Simulation summary

Calculations on a (110)-oriented surface of MnZnS2 (P4/mmm, tetragonal) (4.9 Å film) with DFT (LDA) yield a surface energy of 0.50 J/m². With DFT-PBEsol, we obtain for the (100) surface of CoB (Pnma) (7.6 Å film) a mean distance to the nearest neighbour of 1.920 Å, a distance between the film's outermost nuclei of 6.549 Å and a shortest distance between two atoms of 1.807 Å. When ZrO2 (amorphous) is measured, the mean surface energy is 0.7 J/m² (surface enthalpy, derived from calorimetric data). Calculations on a (100)-oriented surface of ZrO2 (Pca2_1, orthorhombic) (10.5 Å film) with DFT-PBEsol yield a surface energy of 1.41 J/m². With DFT-PBEsol, we obtain for a (001)-oriented surface of diamond-cubic Ge (Fd-3m, cubic) (8.5 Å film, hydrogen-capped) a distance between the film's outermost nuclei other than H of 6.987 Å and a shortest distance between two atoms other than H of 2.435 Å. In the lab, GaP (F-43m) shows an electron affinity of 3.75 eV. With HSE06@PBE, we obtain for a (10-10)-oriented surface of wurtzite GaP (10.1 Å film) an electron affinity of 3.52 eV. With rev-vdW-DF2, we obtain for a (11-20)-oriented surface of Al2PAs (R3m, rhombohedral) (7.9 Å film) an electron affinity of 4.48 eV. Calculations on Ge(B) in KBBF (KBe2BO3F2) (1 in 4) with DFT-PBE yield a net spin moment of the cell of 1 μB. When Al2O3 (phase not stated) is measured, the electron affinity is 1 eV. With HSE06@PBE, we obtain for a (11-20)-oriented surface of Al2O3 (R3m, rhombohedral) (7.6 Å film) an electron affinity of 3.18 eV. Calculations on Pb3ZrHf2O9 (Cm, monoclinic) with DFT-PBE (remark: doubtful: it includes the strain energy of another functional's geometry) yield a formation energy of -2.53 eV per atom. With MACE-MPA-0+D3(BJ) (machine-learned potential), we obtain for neutral Se(Sb) (next to 1 Se and 5 Te) in a sheet of Sb4SeTe5 (20-atom cell, from the pure elements) a formation energy of 0.88 eV. With DFT-PBE, we obtain for neutral V(P) (site 3 of 6) in In5AlP6 (P3m1, trigonal) (36-atom cell, from the pure elements) (remark: doubtful) a formation energy of 3.44 eV. Calculations on NaLiCoAlO4 (Cm, monoclinic) with PET-OMat-S+D3(BJ) (machine-learned potential) yield a transverse speed of sound in a polycrystal of 4.767 km/s and an elastic Debye temperature of 762.8 K. Calculations on neutral V(Pt) in cubic Laves phase NaPt2 (24-atom cell, Pt-rich) with DFT-PBE yield a formation energy of 1.65 eV. With DFT-PBE, we obtain for a (100)-oriented surface of HfPtGe2 (Pmn2_1, orthorhombic) (5.8 Å film) a surface energy of 1.28 J/m². Calculations on Au(Ru) in RuGe (Pm-3m, cubic) (1 in 16) with PET-OMat-S (machine-learned potential) yield a substitution energy of 2.04 eV. Calculations on a (110)-oriented surface of Li2AgGe (Fm-3m, cubic) (6.6 Å film) with DFT (LDA) yield a work function of 3.83 eV. Calculations on a (110)-oriented surface of TaVC2 (P4/mmm, tetragonal) (8.7 Å film) with DFT (r2SCAN) yield a surface energy of 1.45 J/m². Calculations on a (10-10)-oriented surface of Ru2B3 (P6_3/mmc, hexagonal) (10.0 Å film) with DFT-PBEsol yield a calculated band gap of 0.00 eV. With DFT-PBEsol, we obtain for CsTlP2S6 (Imm2, orthorhombic) (remark: doubtful) a hole mass (harmonic mean over directions) of 1.326 m_e and a Poisson's ratio (Hill average) of 0.298. With DFT-PBEsol, we obtain for a (11-20)-oriented surface of Cd2SSe (P3m1, trigonal) (8.4 Å film) an electron affinity of 4.26 eV. With DFT-PBEsol, we obtain for Fe(Ag) in Ag (Fm-3m, cubic) (1 in 27) (remark: doubtful) a substitution energy of 1.41 eV. With DFT-PBE, we obtain for a (010)-oriented surface of TaNbP4 (Cm, monoclinic) (6.6 Å film) a mean distance to the nearest neighbour of 2.395 Å, a distance between the film's outermost nuclei of 5.015 Å and a shortest distance between two atoms of 2.187 Å. Calculations on a sheet of TiZrNTe2 (R3m, rhombohedral) (1 layer) with DFT (r2SCAN) yield a density of states within about 0.2 eV of the Fermi level of 0.387 states/eV per atom. Calculations on neutral Li(i) in Sr2MgH6 (P-3m1, trigonal) (27-atom cell) with PW91 yield a calculated widest gap near the Fermi level of 2.715 eV and a calculated gap between filled and empty levels of 0.000 eV. With LAK, we obtain for neutral H(i) in SiGe3N4O2 (P1, triclinic) (30-atom cell, from the pure elements) (remark: doubtful: it includes the strain energy of another functional's geometry) a formation energy of 2.51 eV. Calculations on Mg substituting for In (site 1 of 2) in In2GaAlSb4 (P3m1) (under -2.4% of biaxial strain in the (0001) plane (on the ordered crystal's own axes), 1 in 8) with DFT-PBEsol yield a substitution energy of -0.28 eV. Calculations on a (11-20)-oriented surface of AgCrTe2 (R3m, rhombohedral) (6.2 Å film) with MACE-MPA-0 (machine-learned potential) yield a surface energy of 0.35 J/m². With DFT (r2SCAN), we obtain for P(Ge) (site 9 of 15) in SnGe15 (Cm, monoclinic) (1 in 30) (remark: doubtful) a density of states within about 0.4 eV of the Fermi level of 0.129 states/eV per atom. In the lab, MgZnO2 (alloy, P63mc) shows a band gap of 4.5 eV (film). Calculations on a (110)-oriented surface of MgZnO2 (P4/mmm, tetragonal) (12.7 Å film) with hybrid DFT (HSE06) yield a calculated smallest direct gap of 4.360 eV. With DFT (r2SCAN), we obtain for the (010) surface of TaWSi4 (Cmmm) (8.0 Å film) a surface energy of 2.26 J/m². With DFT (r2SCAN), we obtain for a neutral Zr vacancy in ZrNbF6 (Fm-3m) (32-atom cell) a density of states within about 0.4 eV of the Fermi level of 0.441 states/eV per atom. Calculations on N(O) (site 2 of 2) in GaAlO3 (R32, rhombohedral) (4.17% N) with DFT-PBE yield a lattice constant a of 4.945 Å, a lattice constant c of 13.37 Å, a mean distance from the doped site to its 4 nearest neighbours of 1.999 Å and a change in volume per atom of 0.589 %.